Calculated properties

HSE06+D3 run on Zn2GeS4 [I-42m] finished: computed band gap = 3.8 eV
DD-r2SCANH run on P4O7S [P-1] finished: computed band gap = 6.9 eV
r2SCANh run on Cd7SnSi8As4P12 [P1] finished: computed band gap = 0.2 eV
PBE0 run on BeTiF6 [Fm-3m], no spin finished: computed band gap = 7.3 eV
G0W0 with spin-orbit coupling run on Cd3BeSe4 [P-43m] finished: computed band gap = 2.3 eV
HSE06 hybrid DFT run on SrWN3 [P1] finished: computed band gap = 2.0 eV
DD-r2SCANH with spin-orbit coupling run on Lu2MgS4 [Fd-3m] finished: computed band gap = 3.5 eV
r2SCANh run on LaLu15O16Se8 [Cm] finished: computed band gap = 3.1 eV
HSE06 hybrid DFT run on LiVO3 [R-3] finished: computed band gap = 4.1 eV [observed: LiVO3 (C2/c): band gap 3.1 eV (powder, 295 K, diffuse reflectance)]
r2SCANh run on Mg3WN4 [Pmn21] finished: computed band gap = 4.9 eV
r2SCAN meta-GGA run on Rb2MgCl4 [I4/mmm] finished: computed band gap = 5.6 eV
HSE06 hybrid DFT run on AgCu2AsTe4 [I-4] finished: computed band gap = 0.0 eV
r2SCAN meta-GGA run on orthorhombic LiO2 finished: computed band gap = 0.4 eV
TASK run on NaErTi2O6 [Pmn21] (remark: 4f levels left out) finished: computed band gap = 3.3 eV
r2SCANh run on Sn16O31Te [Fmm2], no spin finished: computed band gap = 0.6 eV
an optimally tuned hybrid with spin-orbit coupling run on Ba3OSe2 [C2/c] finished: computed band gap = 4.4 eV
HSE06 hybrid DFT run on beta-NaVO3 [Pnma] finished: computed band gap = 4.7 eV [observed: NaVO3 (C2/c): band gap 3.1 eV (powder, 295 K, diffuse reflectance)]
HSE06 hybrid DFT run on Ba8Sr2AgAu3O16 [P-4m2] finished: computed band gap = 2.2 eV
HSE06 hybrid DFT run on AgCu4Hg8Ga3S16 [I-4] finished: computed band gap = 0.0 eV
HSE06+D3 run on Te2O5 [P21] finished: computed band gap = 3.4 eV
HSE06 hybrid DFT run on Zn2BeO3 [Cmc21] finished: computed band gap = 4.0 eV
r2SCANh run on Y16Zn7SnS32 [P-43m] finished: computed band gap = 1.4 eV
r2SCAN+rVV10 run on ordered CdTe0.5Se0.25S0.25 [I-4] finished: computed band gap = 1.1 eV
HSE06 hybrid DFT run on Sc6WO12 [R-3] finished: computed band gap = 4.7 eV
r2SCAN meta-GGA run on K2ZrO3 [Pnma] finished: computed band gap = 4.4 eV
HSE06 hybrid DFT run on Cd3Te2Se [Cc] finished: computed band gap = 1.5 eV
HSE06+D3 run on ZrS2 [P-3m1] finished: computed band gap = 1.4 eV [observed: band gap 1.68 eV (C6, indirect)]
r2SCAN meta-GGA run on Pb2Lu2O7 [Fd-3m] finished: computed band gap = 1.4 eV
HSE06 hybrid DFT run on ScInS3 [Cmc21] finished: computed band gap = 2.8 eV
r2SCAN meta-GGA run on SrBi2O6 [P42/mnm], no spin finished: computed band gap = 0.0 eV [observed: SrBi2O6 (P-31m): optical gap 2.0 eV (diffuse reflectance)]
GGA-PBEsol run on Ti5Nb [Cm] finished: computed band gap = 0.0 eV
an optimally tuned hybrid with spin-orbit coupling run on Li3SbS4 [Pmn21] finished: computed band gap = 4.4 eV